CdGa6GeAs8 (space group F-43m), (110) surface by r²SCAN -> γ_surf 0.61 J/m^2
BH4Rb (space group No. 137) by HSE06 -> calculated band gap 7.27 eV
BiO6Sc3 (space group No. 166) by r2SCAN+rVV10 -> calculated band gap 1.72 eV
BaCoN (space group No. 63) by r²SCAN -> density 5.73 g/cm³, cohesive energy Ec 4.39 eV atom⁻¹, N(EF) 0.083 per eV per atom
Fe5Ni5Si6 (space group No. 38) by r²SCAN -> density 6.84 g/cm³, E_compound − E_competing phases 25 meV atom⁻¹, cohesive energy Ec 5.03 eV atom⁻¹, N(EF) 0.31 per eV per atom
Au2CuGeP2 (space group No. 166) by r2SCAN+rVV10 -> magnetic moment 0.00 μ_B/atom
HoNiPb (space group No. 216) by r²SCAN (remark: 4f moments left out) -> magnetic moment 0.00 μ_B/atom
Co3Se4 (space group P21/m) by r²SCAN -> cell volume per atom 19.2 A^3/atom [measured: Co3Se4 (C2/m): volume = 16.29 Å³/atom (diffraction)]
B3Y4 (space group No. 164) by r²SCAN -> enthalpy of formation -0.35 eV atom⁻¹
GeHgSe (space group No. 11) by r2SCAN+rVV10 -> density 8.02 g/cm³, E_compound − E_competing phases 70 meV atom⁻¹, cohesive energy Ec 2.60 eV atom⁻¹, N(EF) 0.09 per eV per atom
(011)-oriented B6CeFeMn surface (space group No. 12) by r²SCAN -> γ_surf 2.08 J/m^2
Cu2HgO4Sn2 (space group No. 6) by r2SCAN+rVV10 -> cell volume per atom 13.3 A^3/atom
BiCoGeO5 (space group P21/c) by r2SCAN+U+rVV10 -> enthalpy of formation -1.50 eV atom⁻¹
CuCoB2O5 (space group P-1) by r2SCAN+U -> enthalpy of formation -1.93 eV atom⁻¹
SrV4N4 (space group I4/m), (130) surface by r²SCAN -> workfunction 2.96 eV
AlNbO3 (space group P-1) by r²SCAN -> magnetic moment 0.00 μ_B/atom